DFT results

Within WC, WO2 (space group I41/a, no. 88) is found to have a DOS within ~0.4 eV of EF of 0.229 states/eV per atom.

phenacite-type Zn2GeO4 (-2% uniaxial strain parallel to [0001]) was studied in PET-OMAD-S+D3(BJ) (machine-learned potential), where its min. optical phonon freq. at Γ (imag. as negative) equals 56.22 1/cm.

InSbS3 (space group P3m1) was studied in r2SCAN+D3(BJ), where its density equals 4.725 g/cc, its mean nearest-neighbor separation equals 2.627 angstrom, its unit-cell edge length a equals 3.852 angstrom, its lattice parameter c equals 9.104 angstrom and its mean first-shell distance at the S site equals 2.713 angstrom.

Within GAM, BaVO2H (space group P4/mmm, no. 123) (keeping the SrVO2H lattice) is found to have a net magnetic moment μ of 0.00 Bohr magnetons per atom.

ScHfCoZn (space group P4mm, no. 99) (magnetic moments reversed on every other (001) plane) was studied in r2SCAN meta-GGA (remark: doubtful: it includes the strain energy of another functional's geometry), where its energy relative to the ferromagnetically initialized state equals -8.75 meV per Co atom.

Within PET-OMAD-S (machine-learned potential), Nb7Co6 (space group R-3m) (-1% uniaxial strain along [1-100]) is found to have a strain energy of 0.993 meV/atom and a stress along the uniaxial loading direction (positive for tension) of -2.272 GPa.

Within Stillinger-Weber (force field), Cd3HgSSe3 (space group Pm, no. 6) is found to have an average volume per atom of 27.0 Å³ per atom.

Within r2SCAN+rVV10, Ni2Pd2Au3In2 (space group P-1, no. 2) (P-1 atomic arrangement with 43% mixed pairs) is found to have a DOS within ~0.4 eV of EF of 0.456 states/eV per atom.

CaAlBr6 (space group Fm-3m, no. 225) was studied in GGA-PBEsol, where its average volume per atom equals 37.2 Å³ per atom.

Ag2CO3 (space group P21/m, no. 11) was studied in DD-r2SCANH, where its computed VBM–CBM gap equals 2.85 eV. In the lab, Ag2CO3 (P21/m) shows a band gap of 2.5 eV (monoclinic).

Zr2SnTiTe8 (space group C2/m, no. 12) (under biaxial strain of +1.5% in the (001) plane) was studied in rev-vdW-DF2, where its average volume per atom equals 31.5 Å³ per atom.

Within DFT-LDA, PtRu (space group R-3m, no. 166) is found to have a Debye temperature (elastic) of 422.7 K.

Within r2SCAN+D3(BJ), N2SeS2O2 (space group C2/c, no. 15) is found to have an average volume per atom of 17.4 Å³ per atom.

Within SevenNet-0 (machine-learned potential), Sr2RhFeSn2 (space group P-4m2, no. 115) (remark: not the ground state) is found to have a formation energy of -0.40 eV atom⁻¹.

Within r2SCAN+D3(BJ), C17Fe5NiO16 (space group P-1, no. 2) (remark: doubtful: the cell isn't fully relaxed) is found to have an average volume per atom of 14.4 Å³ per atom. Experimentally, it has a volume of 15.32 Å³/atom (296 K, diffraction).

SbNO2F6 (space group Cmmm, no. 65) was studied in r2SCAN+D3(BJ), where its formation energy equals -1.77 eV atom⁻¹.